DFT results

According to PBEsol, substitutional Cu on the Si site (Cu_Si) (site 2 of 3) in HP2-SiS2 (on 1 of 12 sublattice sites) (remark: doubtful) has a net spin magnetization integrated over the cell of 0.110 μ_B and a highest spin magnetic moment among all atomic sites of 0.022 μ_B. According to r²SCAN, CaNb3O6 (space group Immm) has a D(E) averaged from about 0.4 eV below to about 0.4 eV above EF of 0.332 states/eV per atom. According to r²SCAN, a (010) slab of orthorhombic BaCaCdPAs (space group Cmc2_1) (slab thickness = 8.6 Å) has a surface formation energy of 0.75 J/m². At the PBEsol level, hexagonal YZr3 (space group P6_3/mmc) shows an enthalpy of formation of 0.05 eV atom⁻¹. According to PBEsol, Nb6AlGa (space group Pm-3) has an atomic volume of 16.9 Å³ per atom. At the r²SCAN level, cubic Ni3AgC (space group Pm-3m) (remark: doubtful) shows an atomic volume of 11.0 Å³ per atom. According to SevenNet-l3i5 (machine-learned potential), hexagonal WP (space group P-6m2) has an atomic volume of 14.5 Å³ per atom. In the lab, WP (Pnma) shows a volume of 14.39 Å³/atom (diffraction). At the r²SCAN level, orthorhombic Sr2AgZn (space group Amm2) shows an atomic volume of 31.7 Å³ per atom.